Simulation summary

When a Fe(W) center in Nb1 S2 Se2 W1 in P3m1, trigonal (1 in 4) is calculated with PBE+D3(BJ), the length of lattice vector a is 3.287 Å, the c is 12.19 Å, the ⟨d⟩ from the doped site to its 6 NNs is 2.411 Å and the relative variation of the volume per atom is -1.050 %. When the (110) surface of chalcopyrite ZnGeAs2 in I-42d (4.1 Å film) is calculated with optB86b-vdW, the ionisation energy is 5.48 eV. Measurements on bulk HgTe (F-43m) find a band gap of 0.0 eV (300 K). We ran r2SCAN meta-GGA on the (110) surface of HgTe in F-43m (9.2 Å film) and found that its calculated E_g (direct) is 0.977 eV. We ran DFT (PBEsol) on a B(Si) center in low cristobalite (SiO₂) (25% B) and found that its length of lattice vector a is 4.841 Å, its ⟨d⟩ from the doped site to its 4 NNs is 1.458 Å and its relative variation of the volume per atom is -12.40 %. We ran HSE06 hybrid DFT on an Au(Mn) center in MnGeO₃ ilmenite (1 in 8) and found that its calculated widest DOS gap near the Fermi level E_F is 2.018 eV, its calculated HOMO-LUMO gap is 0.885 eV, its total spin moment per cell is 4 Bohr magnetons and its highest spin moment of any atom is 4.574 Bohr magnetons. When a neutral V(Si) center in Ge2 Si1 Sn1 in Pmm2, orthorhombic (32-atom cell, from the pure elements) is calculated with WC (remark: doubtful: it includes the strain energy of another functional's geometry), the formation energy is 1.57 eV. As measured, bulk PbO (P4/nmm) has a smallest direct gap of 2.84 eV (300 K, optical absorption). We ran WC on a sheet of alpha-PbO in P4/nmm (3 layers) and found that its calculated E_g (direct) is 2.021 eV. When Al1 In1 O3 in R32, rhombohedral is calculated with DFT (PBEsol), the length of lattice vector a is 5.189 Å, the c is 13.61 Å, the ρ_calc is 5.961 g/cm³, the average nearest-neighbor distance ⟨d_NN⟩ is 1.973 Å and the mean O–neighbor distance (2 nearest neighbors) is 1.954 Å. We ran rSCAN on Ag3 Cr3 S1 Se2 Te3 in Cm, monoclinic and found that its net magnetic moment μ is 0.75 μ_B/atom. When a neutral S(Li) center in Al1 Li1 S2 in P3m1, trigonal (36-atom cell, from the pure elements) is calculated with DFT (PBEsol) (remark: doubtful), the formation energy is 4.41 eV. Experiment gives InSe (R3m) a formation enthalpy of -118 kJ/mol (powder, 298 K, standard enthalpy from Barin's thermochemical tables). We ran r²SCAN+rVV10 on epsilon-InSe in P-6m2 (remark: doubtful: it includes the strain energy of another functional's geometry) and found that its enthalpy of formation is -0.65 eV atom⁻¹. In experiments on undoped Li2CdSnS4 (orthorhombic, Pmn21), the band gap is 3.26 eV. We ran PBEsol+D3 on a Cl(S) center (site 2 of 3) in wurtz-stannite Li₂CdSnS₄ (1 in 16) and found that its calculated widest DOS gap near the Fermi level E_F is 1.112 eV and its calculated HOMO-LUMO gap is 0.192 eV. We ran PBE+D3(BJ) on a 2D form of Br1 P1 Pt1 in P3m1, trigonal (2 layers) and found that its average nearest-neighbor distance ⟨d_NN⟩ is 2.479 Å, its thickness between the outermost atoms is 9.084 Å and its mean layer spacing is 6.036 Å. When a (110)-oriented film of Cd1 Te1 (about 12 Å thick, with Se for the outermost Te) is calculated with DFT (PBE), the average nearest-neighbor distance ⟨d_NN⟩ is 2.744 Å, the thickness between the outermost atoms is 9.258 Å and the first-neighbor distance from a substitutional site to the film's host atoms is 2.669 Å. When Pd1 Pt1 Si2 in Pmn2₁, orthorhombic is calculated with MACE-MPA-0 (machine-learned potential), the VRH shear modulus G is 64.80 GPa, the Hill Young's modulus E_H is 171.9 GPa, the Poisson's ratio ν_H in the Hill approximation is 0.327, the longitudinal wave speed c_L in a polycrystal is 5.036 km s⁻¹, the transverse wave speed c_T in a polycrystalline solid is 2.554 km s⁻¹ and the Θ_D (elastic) is 346.0 K. We ran DFT-LDA on Mo1 Si6 W2(0 0 1) surface in C222, orthorhombic (19.8 Å film) and found that its vacuum work function is 4.45 eV. Measurements on SnS2 (P-3m1) find an ionisation energy of 6.54 eV. When a sheet of 4H-SnS2 in P63mc (3 layers) is calculated with PBEsol+D3(BJ) (remark: doubtful), the ionisation energy is 6.47 eV. We ran DFT (PBE) on Al1 B1 Ga1 In1 Sb4(0 1 0) surface in Cm, monoclinic (4.3 Å film) and found that its E_surf is 0.26 J m-2. We ran r2SCAN meta-GGA on Lu1 O6 Y3 in Cm, monoclinic and found that its mean clamped-ion dielectric constant is 4.139 and its polarization-averaged long-wavelength refractive index is 2.034. When O2 S1 Zn3(1 0 0) surface in Imm2, orthorhombic (5.2 Å film) is calculated with PBE+D3(BJ), the ionisation energy is 5.96 eV. When Al2 Ru1(101̄0) surface in P3̄m1, trigonal (14.8 Å film) is calculated with DFT (PBE), the vacuum work function is 4.27 eV. When a sheet of BaSr3F4I4 is calculated with MACE-MPA-0 (machine-learned potential) (remark: doubtful: the cell and its end members may not have kept one structure), the enthalpy of mixing from the two-dimensional end members SrFI and BaFI of the same structure type is 7.974 meV per atom. We ran DFT (PBE) on Ge1 Pt2 Si1(0 1 0) surface in P2₁/m, monoclinic (5.5 Å film) and found that its vacuum work function is 4.74 eV. When C1 Ge1 Si1 Sn1(112̄0) surface in R3m, rhombohedral (5.6 Å film) is calculated with optB86b-vdW (remark: doubtful: it includes the strain energy of another functional's geometry), the E_surf is 1.29 J m-2.